HSEsol run on AlBO3 (R-3c, #167), lattice fixed to that of ScBO3 finished: calculated min. direct gap = 5.580 eV
r2SCAN meta-GGA run on CdCl2 (R-3m), +0.75% biaxial strain in the (0001) plane finished: calculated min. direct gap = 4.240 eV; vs experimental value: unstrained CdCl2 (R-3m): band gap = 6.4 eV (single crystal, near-normal-incidence reflectance)
SCAN run on TaO2F (P42/mmc, #131), (001) biaxial strain, ε = +3% finished: calculated min. direct gap = 2.606 eV; vs experimental value: unstrained TaO2F (Pm-3m): optical gap = 4.1 eV (powder, diffuse reflectance)
HSE03 run on α-GeTe (R3m, #160) finished: calculated min. direct gap = 0.636 eV
HSE06@PBE run on ordered Sn0.75Ge0.25O (P21, #4), (010) biaxial strain, ε = -3% finished: calculated min. direct gap = 2.107 eV
GW (G₀W₀@PBE) run on Ge4SSe2Te (Pm, #6), (001) biaxial strain, ε = +1% finished: calculated min. direct gap = 1.018 eV
r2SCAN meta-GGA run on ordered InAs0.5P0.5 (P-4m2, #115), uniaxially strained by +1% along [001] finished: calculated min. direct gap = 0.288 eV
r2SCAN meta-GGA run on SrB6 (Pm-3m, #221) (remark: doubtful: the gap is so narrow that the bands may be crossed or inverted) finished: calculated min. direct gap = 0.035 eV; vs experimental value: band gap = 1.0 eV (cubic hexaboride (CaB6 type), 20 K, ARPES)
HSE06 hybrid DFT run on SnSi2 (I-4m2) finished: calculated min. direct gap = 0.929 eV
PBE0 run on Ba3Sr3Ge2S2 (P-4m2, #115), lattice fixed to that of Ba3Sr3Pb2S2 finished: calculated min. direct gap = 0.640 eV
GFN1-xTB (tight binding) run on B3N2P (Imm2, #44), applied [001]–[100] shear of +4.5% finished: calculated min. direct gap = 3.357 eV
revTPSS run on BaSrOS (R3m) finished: calculated min. direct gap = 2.498 eV
HSE06 hybrid DFT run on rhombohedral BaTiO3 finished: calculated min. direct gap = 4.466 eV; vs experimental value: BaTiO3 (tetragonal, P4mm): smallest direct gap = 3.05 eV (single crystal, 298 K, from k^2 extrapolation, optical absorption edge)
PBEsol+U run on LuZn3PAs2 (P-6m2, #187), uniaxially strained by +1% along [0001] finished: calculated min. direct gap = 1.047 eV
PBE+D3(BJ) run on ordered WS1.5Te0.5 (Pmc21, #26) finished: calculated min. direct gap = 1.226 eV
GW (G₀W₀@PBE) run on alpha-CsPbI3 (Pm-3m, #221), under an applied pressure of 1 GPa finished: calculated min. direct gap = 1.828 eV